Simulation summary

r²SCAN-L predicts that barium thiosilicate (#40) has a formation enthalpy of -1.78 eV per atom.

PET-OMat-S (machine-learned potential) predicts that Al4ZnAs4Se (#160) has a lowest optical-branch frequency at the BZ center (negative for an imaginary mode) of 46.46 1/cm.

DFT-PBEsol gives Ga2InN2As (#156) a V/N of 16.2 Å^3/atom.

DFT-PBEsol gives ordered Mg4.5Cd0.5In (#164) a formation enthalpy of -0.09 eV per atom.

DFT-r2SCAN predicts that ordered GaP0.25As0.75 (#121) has a calculated minimum direct band gap of 1.275 eV. Experiment gives GaP0.25As0.75 (alloy, F-43m) a band gap of 1.72 eV (film, photoluminescence).

DFT-r2SCAN predicts that CaSc2ZrO6 (R3) (at 5 GPa) has a calculated minimum direct band gap of 5.043 eV.

DFT-r2SCAN predicts that Sr5LaMg2Ag4 (I4/mmm) has a lowest optical-branch frequency at the BZ center (negative for an imaginary mode) of 43.88 1/cm.

DFT-HSE06 predicts that BiRu2Mn (#225) has a magnetic moment per atom of 1.08 μ_B/atom.

DFT-HSE06 predicts that Ba4SiGeO8 (#31) (at p = 4 GPa) has a lowest optical-branch frequency at the BZ center (negative for an imaginary mode) of 42.59 1/cm.

HISS predicts that L10 FeCo (P4/mmm) has a magnetic moment per atom of 2.50 μ_B/atom. In the lab, FeCo (phase not stated) shows a saturation moment per atom of 2.4 μB (293 K).

DFT-PBEsol predicts that LiNbO3-type ZnTiO3 (R3c) has a V/N of 10.2 Å^3/atom.

HISS predicts that Cd2Hg3Te5 (R3m) has a V/N of 34.6 Å^3/atom.